Computed values

Crystal, Space group, Case, Method, Remark, Result, experiment
magnesium cobalt fluoride MgCoF5, No. 15, -, PBE+U, -, net magnetic moment 0.00 μB per atom, -
hexagonal close-packed Rh, -, under uniaxial strain of +0.8% in the [11-20] direction, GFN1-xTB (tight binding), without LO-TO splitting, highest zone-center phonon frequency 183 cm⁻¹, -
indium gallium aluminum oxide InGa2AlO6, No. 8, -, MACE-MPA-0+D3(BJ) (machine-learned potential), without LO-TO splitting, highest zone-center phonon frequency 730 cm⁻¹, -
barium aluminum niobium oxide Ba2AlNbO6, No. 123, -, MACE-MPA-0 (machine-learned potential), -, shear modulus (Hill average) 92.08 GPa; Young's modulus (Hill average) 227.7 GPa; elastic constant C11 272.4 GPa; elastic constant C12 93.01 GPa; elastic constant C13 96.51 GPa; elastic constant C33 193.7 GPa, -
delta′-Ti2N, -, biaxially strained by +1.5% in the (001) plane, PET-MAD-S 1.6 (machine-learned potential), -, volume 12.8 Å³ per atom, unstrained Ti2N (I41/amd): volume 12.58 Å³/atom (diffraction)
FeSn2 intermetallic, No. 69, under uniaxial strain of +2% in the [001] direction, WC, -, density of states within about 0.4 eV of the Fermi level 0.609 states/eV per atom; largest spin moment on one atom 1.882 μB, "unstrained FeSn2 (I4/mcm): ordered moment 1.7 μB (for Fe, 5 K, magnetic structure in MAGNDATA)"
niobium chromium nitride NbCrN2, No. 123, under uniaxial strain of -3% in the [100] direction, PET-OMat-S (machine-learned potential), -, volume 10.0 Å³ per atom, -
TaWAs2, Pmm2, -, PBEsol, -, density of states within about 0.2 eV of the Fermi level 0.410 states/eV per atom; mean Fermi velocity 4.419 10⁵ m/s, -
B4NPAs2, R3m, -, LDA, -, calculated smallest direct gap 0.157 eV, -
wurtzite AlSb, No. 186, biaxially strained by -2.25% in the (10-10) plane, r2SCAN, -, "energy relative to the unstrained cell 11.34 meV/atom; mean in-plane stress, positive in tension -2.778 GPa", -
HgNiAs2O7, No. 15, -, PBE+U, -, lattice constant a 15.15 Å; lattice constant b 4.903 Å; lattice constant c 9.040 Å; β of the conventional cell 99.40 °, -
iron silicide Fe2Si, No. 194, -, PBEsol, -, net magnetic moment 1.05 μB per atom, -